First-principles data

MgHgS2 [P-4m2, no. 115] was studied in PBEsol on HSE06 bands + SOC (remark: doubtful), where its isotropic average of the electron mobility at T = 300 K equals 209.0 cm²/Vs, its μe in the basal plane at 300 K equals 207.1 cm²/Vs, its μn (∥ c, T = 300 K) equals 212.8 cm²/Vs, its electron mobility at 300 K averaged over directions in the strained plane equals 207.1 cm²/Vs and its out-of-plane electron mobility at 300 K under in-plane strain equals 212.8 cm²/Vs. Within PBEsol, 3C-Ag is found to have a theoretical density of 10.76 g/cc, an average nearest-neighbour interatomic distance of 2.866 Å, a unit cell dimension a of 4.053 Å and an average nearest-neighbor distance at the 12-coordinate Ag site of 2.866 Å. When Ag (Fm-3m) is measured, the density is 10.51 g/cm³ (hammered) and a = 4.09 Å (fcc). Within r2SCAN, ZrWC2 [P-6m2, no. 187] is found to have a mean atomic volume of 11 Å³ per atom. Within revTPSS, zinc-blende BN ((001) biaxial strain, ε = -3%) is found to have a calculated lowest direct bandgap of 9.177 eV. Measurements on BN (hexagonal (h-BN), P63/mmc) find a smallest direct gap of 6.4 eV (film, 300 K, photocurrent spectroscopy).